DFT results

r²SCAN+D3(BJ) predicts that C8H20AsLiO4 (space group C2/c, no. 15) (external pressure of 3 GPa) has a cell length a of 12.01 Å, a b-axis length of 7.471 Å, a lattice parameter c of 11.33 Å, a mass density of 1.716 g/cc, a mean NN distance of 1.199 Å and a min. C–1NN distance of 1.085 Å. r²SCAN+rVV10 gives ordered ReS0.5Te0.75Se0.75 (space group Pm, no. 6) a mass density of 9.207 g/cc, a mean NN distance of 2.483 Å, a cell length a of 6.043 Å, a b-axis length of 3.187 Å, a lattice parameter c of 13.38 Å and an angle between the a and c axes of the conventional cell of 90.28 °. hybrid DFT (HSE06) gives Ba2HgSbBi (space group Cmc21, no. 36) a computed minimum direct energy gap of 0.257 eV. DFT (PBEsol) gives CoNi2Cu5 (space group C2/m, no. 12) a magnetic moment per atom of 0.29 μB per atom. PBEsol+DMFT predicts that BaV2SnO6 (space group P4/mmm, no. 123) has a highest long-lived on-site d-electron moment in the paramagnetic (PM) phase of 0.447 μB, a max. d-shell μ_inst of 1.594 μB and a QP mass enhancement of 1.673. DFT (PBEsol) gives Ca3Se2S (space group Pm) an effective mass of electrons of 0.32 mₑ. DFT (PBEsol) predicts that Li2CdGeSe2Te2 (space group Aem2, no. 39) has a ΔEf of -0.49 eV/atom. WC predicts that TiNiCo2 (space group P4/mmm, no. 123) has a magnetic moment per atom of 0.38 μB per atom. DFT (PBEsol) predicts that Ca2N2I (space group C2/c) has a N(E) within ~0.2 eV of EF of 0.400 states/eV per atom. MACE-MPA-0 (machine-learned potential) predicts that Co2PtCu2Al3 (space group Pmm2, no. 25) has a ΔEf of -0.40 eV/atom. EAM (force field) predicts that L12 FePd3 has an average volume per atom of 14.0 Å3/atom. GW (G0W0@PBE) predicts that S (space group P3221) (at 1.5 GPa) has a computed VBM–CBM gap of 3.20 eV. Measurements on S (Fddd) at ambient pressure find a band gap of 2.5 eV. vdW-DF2 predicts that Co2Ni2Cu (space group R3m, no. 160) has a magnetic moment per atom of 0.81 μB per atom. v2-sregTM predicts that CuBS2 (space group P21, no. 4) (uniaxial strain ε = +1.5% along [001]) (remark: doubtful) has a directionally averaged hole effective mass (harmonic mean) of 1.764 mₑ. EAM (force field) predicts that PdCu3Au (space group Cm, no. 8) has an average volume per atom of 13.6 Å3/atom. rev-vdW-DF2 predicts that ZrSn2Te6 (space group P-31c, no. 163) has an average volume per atom of 31.6 Å3/atom. DFT (r2SCAN) gives Pb3SnTi2O9 (space group Pm, no. 6) a ΔEf of -2.25 eV/atom. DFT (r2SCAN) predicts that V6Zn2N (space group P4/mmm, no. 123) has a N(E) within ~0.2 eV of EF of 0.803 states/eV per atom. DFT (r2SCAN) predicts that MgSnS2 (space group Pmmm, no. 47) has a mass density of 4.039 g/cc, a mean NN distance of 2.680 Å, a cell length a of 3.828 Å, a b-axis length of 5.614 Å, a lattice parameter c of 11.89 Å and a ⟨dNN⟩ (Mg site, 6-fold coordination) of 2.682 Å. ADP (force field) gives bcc Nb (biaxially strained by +1.6% in the (110) plane) an average volume per atom of 18.0 Å3/atom. In the lab, unstrained Nb (Im-3m) shows a volume of 17.98 Å³/atom (diffraction). DFT (PBEsol) predicts that Ca2Pd2Sn3Ge (space group Cm) has a ΔEf of -0.70 eV/atom. DFT (r2SCAN) predicts that Cr3Au5 (space group Cmmm) (+3% biaxial strain in the (001) plane, other dimensions held) (remark: not the ground state) has a magnetic moment per atom of 1.63 μB per atom. DFT (LDA) predicts that Ti2GaC (space group R3m, no. 160) (+2% strain along the [1-100] axis, no transverse cell relaxation) has a N(E) within ~0.2 eV of EF of 0.341 states/eV per atom and a Fermi-surface average of vF of 4.266 10⁵ m/s. PET-OMAD-S (machine-learned potential) predicts that CuAgGa2Se4 (space group P1, no. 1) has an average volume per atom of 23.1 Å3/atom. PET-OMAD-S (machine-learned potential) predicts that NbWB2 (space group P1, no. 1) (P1 atomic arrangement with 60% mixed pairs) has a ΔEf of -0.65 eV/atom. DFT (LDA) gives C6H12 (space group P21/c, no. 14) (external pressure of 3 GPa) a computed minimum direct energy gap of 6.683 eV. HSEsol gives AgTlS2 (space group Amm2, no. 38) a computed VBM–CBM gap of 0.00 eV. In the lab, AgTlS2 (phase not stated) shows a band gap of 1.1 eV. HLE17 predicts that AgGaSe2O8 (space group C2/m, no. 12) has a computed VBM–CBM gap of 2.45 eV. hybrid DFT (HSE06) gives K2Au2TiSe4 (space group C222, no. 21) an absorption edge at α = 10 μm⁻¹ of 2.627 eV, a spectral reflectance at 589 nm of 22.62 %, an index of refraction n for 589 nm light of 2.814, an extinction coefficient at 589 nm of 0.005, an index of refraction n for 193 nm light of 1.931 and an extinction coefficient at 193 nm of 1.201. PET-OMat-S (machine-learned potential) predicts that YFeB (space group P4/nmm, no. 129) has a lowest optical phonon frequency at Γ (imaginary shown as negative) of 114.0 cm^-1. r²SCAN+rVV10 predicts that GeH4 (space group Cmcm) has an average volume per atom of 8.4 Å3/atom. DFT (r2SCAN) gives chalcopyrite AgInSe2 (+2.4% strain along the [001] axis, no transverse cell relaxation) a 50th-percentile optical transition energy of 3.977 eV, a strain energy per atom of 2.868 meV per atom and a longitudinal stress in uniaxial tension (+) or compression (−) of 1.408 GPa.